First-principles data

PBEsol gives Pb4GeS2Se3 (R-3m) a mean atomic volume of 26 Å³ per atom.

r2SCAN predicts that rutile VO2 (P42/mnm) (+2.4% uniaxial strain along [110], other dimensions held) has a mean nearest-neighbour (NN) spacing of 1.918 Å, a min. O–1NN distance of 1.910 Å and a longest O–neighbour distance in the first coordination sphere of 1.988 Å.

HSE06 gives MnFe4Pt3Ni4 (Pmmm) (remark: doubtful: it relaxed to a cell whose proportions differ from the given one's by over 8%) a ΔHf of -0.4 eV per atom.

SCAN predicts that AgAlSiSe4 (I-4) has a mean atomic volume of 24 Å³ per atom.

PBEsol predicts that Cs2HI (P4/mbm) (remark: without LO-TO splitting) has a top zone-centre optical mode of 612 cm^-1.

PBEsol+DMFT gives CrNi2In (Pm-3m) a largest lasting magnetic moment of any d shell in the paramagnetic regime of 3.392 μ_B and a maximum equal-time d-shell moment of 3.660 μ_B.

BEEF-vdW gives RhCo4Ga5 (P4/mmm) a density of states within about 0.2 eV of the Fermi energy of 0.484 states/eV per atom, a spin polarisation of the electronic states near the Fermi level of 31.56 % and a maximum local spin moment of 0.278 μ_B.

r2SCAN predicts that Ca2HfGeO6 (I4/m) has an electron band mass of 0.56 mₑ.

HSE06+D3(BJ) predicts that 1T''-vanadium(IV) telluride (C2/m) has a density of states within about 0.2 eV of the Fermi energy of 0.188 states/eV per atom.

PBEsol predicts that HfMnAu6 (C2/m) has a ΔHf of -0.3 eV per atom.

WC gives CoNi4Cu2 (C2/m) a total magnetic moment per atom of 0.5 μB per atom.

MS-B86bl gives cubic perovskite barium ruthenium trioxide (Pm-3m) a ΔHf of -1.7 eV per atom.

r2SCAN gives ZrFeCo (Imma) a theoretical density of 7.915 g/cc, a mean nearest-neighbour (NN) spacing of 2.588 Å, a unit-cell parameter a of 4.901 Å, a cell length b of 5.123 Å, a c-axis length of 6.885 Å and a Zr-site bond length averaged over the 16 nearest neighbours of 2.943 Å.

GW (G0W0@r²SCAN) gives MgCdHfO4 (Imma) a calculated band gap of 4.5 eV.

r²SCAN+rVV10 gives Pt2NiPdTe8 (P-1) a mean atomic volume of 24 Å³ per atom.

LDA gives Ge2Mg3ZnO6 (P4mm) (remark: doubtful: it includes the strain energy of another functional's geometry) a ΔHf of -1.8 eV per atom.

r2SCAN gives Ti4AlN4 (I4/m) a compression modulus of 235 GPa.

PBEsol gives Cd3Dy (I4/mmm) (-2.4% uniaxial strain along [110]) (remark: doubtful: the cells may differ in a second way, such as a distortion that only some of them made, so their differences needn't come from the stated change) a maximum local spin moment of 4.536 μ_B.

r2SCAN predicts that indium monoantimonide (P63/mmc) has a density of states within about 0.2 eV of the Fermi energy of 0.471 states/eV per atom and an average Fermi velocity of 8.084 10⁵ m/s.

PET-OMat-S (machine-learned potential) predicts that Li2CdSTe (P3m1) (+1.5% biaxial strain in the (0001) plane) has an E_strained − E_unstrained of 2.102 meV per atom and an avg. in-plane stress (+ = tension) of 0.966 GPa.

PBEsol predicts that BaAl2Mn2O8 (P-3) has a ΔHf of -2.3 eV per atom.

r2SCAN predicts that AgTeS2 (Pmn21) (at 1 GPa) has a longest Te–neighbour distance in the first coordination sphere of 2.376 Å and a ΔV/V0 of -3.321 %.

PET-OMAD-S (machine-learned potential) gives WTiSi2C4 (P3m1) (P3m1 order with 10% unlike pairs) an E − E(P3m1 order, 20% unlike pairs) of -10.38 meV per atom.

r2SCAN gives PtLi7 (Fm-3m) a theoretical density of 3.270 g/cc, a mean nearest-neighbour (NN) spacing of 2.797 Å, a unit-cell parameter a of 7.910 Å and a Li-site bond length averaged over the 12 nearest neighbours of 2.797 Å.

r2SCAN predicts that Ce2CuO4 (I4/mmm) has a total magnetic moment per atom of 0.2 μB per atom.

r²SCAN+D3(BJ) gives C20F14N4 (P-1) (at 3 GPa) (remark: doubtful) a mh* (harmonic average over directions) of 4.906 mₑ.

HSE06 predicts that RuCoCu2Al6 (P3m1) has a compression modulus of 132 GPa.

PBEsol predicts that Au3Ga3S3Te2Se (Cm) has a mean atomic volume of 24 Å³ per atom.

r2SCAN predicts that Y2BiO2 (I4/mmm) has a ΔHf of -3.0 eV per atom.

r2SCAN gives Cu3AsS4 (P-43m) (+3% uniaxial strain along [001]) a mean atomic volume of 18 Å³ per atom. In the lab, unstrained Cu3AsS4 (Pmn21) shows a volume of 18.46 Å³/atom (diffraction).

MACE-MPA-0 (machine-learned potential) predicts that Li2RhGa (F-43m) has a lowest q = 0 optical phonon frequency ν_opt (minus sign if imaginary) of 166.1 cm^-1.

PBEsol gives CdPb3Se2Te2 (R3m) (remark: doubtful) an electron band mass of 0.20 mₑ.